Calculated properties

Within r²SCAN, BaCrO2 (space group Cmcm) is found to have a largest atomic moment of 2.80 μB, a magnetisation of 0.00 T and a lead of parallel spins over the best other order of -157 meV per magnetic atom.

Ca2Y3Si3 (space group P63/mcm) was studied in r²SCAN, where its formation energy equals -0.68 eV per atom.

Within HSE, BaO4Se (space group Cmcm) is found to have a calculated least direct gap of 6.23 eV.

Li2O2Zn (space group P3_221) was studied in r²SCAN, where its density equals 3.99 g/cm³, its energy above competing phases equals 65 meV/atom and its cohesive energy equals 3.86 eV/atom.

Within r2SCAN+U, CoF6Na2 (space group P-31m) is found to have a volume of 12.1 Å³ per atom.

WMoF6 (space group P2/c) was studied in r2SCAN+U, where its density equals 5.75 g/cm³ and its energy above competing phases equals -17 meV/atom.

Within r2SCAN+rVV10, F3LiPd (space group R-3) is found to have a volume of 11.5 Å³ per atom.

Within r²SCAN, AlF3 (space group P4_132) is found to have a bulk modulus of 118 GPa. As measured, AlF3 (R-3c) has a bulk modulus of 53.06 GPa (powder, 295 K, diamond-anvil X-ray diffraction).

Within r2SCANh, Ruddlesden-Popper Ba2O4Zr is found to have a net magnetic moment of 0.00 μB per atom.

Within r²SCAN, AlCs3H4I2 (space group P4/nbm) is found to have a density of 3.61 g/cm³, an energy above competing phases of 17 meV/atom and a cohesive energy of 2.62 eV/atom.

Within GGA-PBE, B2CeS (space group P4/mmm) is found to have a formation energy of -0.97 eV per atom.

zinc-blende CuCl (space group F-43m) was studied in r2SCAN+rVV10, where its bulk modulus equals 61 GPa. In the lab, it shows a bulk modulus of 39.33 GPa (zincblende, single crystal, adiabatic, ultrasonic pulse).

D019 Mg3Y (space group P6_3/mmc) was studied in GGA-PBE, where its shear modulus equals 19 GPa and its Young's modulus equals 49 GPa.

Within HSEsol, Be2Si (space group Fm-3m) is found to have a formation energy of 0.25 eV per atom.

Within GGA-PBEsol, F3MgNa (space group Pm-3m) is found to have a formation energy of -3.19 eV per atom. Experiment gives F3MgNa (Pnma) a formation enthalpy of -1702 kJ/mol (powder, 298 K, precipitation calorimetry).

Within r²SCAN, CCdFO3Rb (space group P-6c2) is found to have a density of 4.30 g/cm³, an energy above competing phases of -27 meV/atom and a cohesive energy of 4.62 eV/atom.